First-principles data

crystal  space group  system  method  atomic volume [Å^3/atom]  expt.
SrV2O6 (strontium metavanadate)  C2/m, #12  -  PBEsol  16.4  SrV2O6 (Pnma): volume 12.49 Å³/atom (diffraction)
AlBN2  R3m, #160  -  LDA  8.0  -
LaCuAlSi2  I4mm, #107  -  r2SCAN+D3(BJ)-ATM  18.2  -
Ca2GeSe3  P-3m1, #164  -  PBEsol  24.3  -
Sc2IrAg  Immm  -  HSE06  18.0  -
Nb2W2CN3  Pm, #6  -  r2SCAN  10.6  -
Cr3WCu4Al4  I4mm, #107  -  PBEsol  12.7  -
La2Rh3Ge  R-3m, #166  (0001) in-plane biaxial strain of -1.5%  PET-OMat-S (machine-learned potential)  18.9  -
Sn4AsSbBr2  P2/m, #10  -  PBEsol  29.0  -
Mg4Zn2S4TeSe  Cm, #8  -  PBEsol  23.4  -
NiTa2S6  P42/mnm, #136  -  r2SCAN  19.0  -
BiCuHfS4  Imma, #74  -  PET-OMAD-S (machine-learned potential)  21.3  -
LaAlO3 (lanthanum aluminum oxide)  P63/mmc, #194  -  HSE06  13.5  LaAlO3 (Pm-3m): volume 11.11 Å³/atom (diffraction)
Ca3Al3Si2TaO14  P321, #150  -  HSE06  11.9  -
Ca5Bi2O2  P4/mmm, #123  -  MS1  24.7  -
Pd2Au2Sn  I4/mmm, #139  -  PET-OMAD-S (machine-learned potential)  16.6  -
rock-salt scandium(III) nitride  Fm-3m, #225  +3% uniaxial deformation along [111]  PET-MAD-S 1.6 (machine-learned potential)  11.5  unstrained ScN (Fm-3m): volume 11.46 Å³/atom (diffraction)
MgZnCd2S2Se2  Pm, #6  -  PBEsol  24.3  -
RaAl2Br6  R3, #146  -  rVV10  36.1  -
HfSe  F-43m, #216  -  MS-PBEl  26.2  -
VNi  P21/m, #11  -  MEAM (force field)  12.4  -
LuSBr  Pmmn  -  r2SCAN+rVV10  27.6  -
NiAs-type TiSe  P63/mmc  +2% biaxial strain in the (11-20) plane  HISS  16.9  unstrained TiSe (P63/mmc): volume 17.06 Å³/atom (diffraction)
PdGe2  Pnnm  -  PBEsol  17.3  -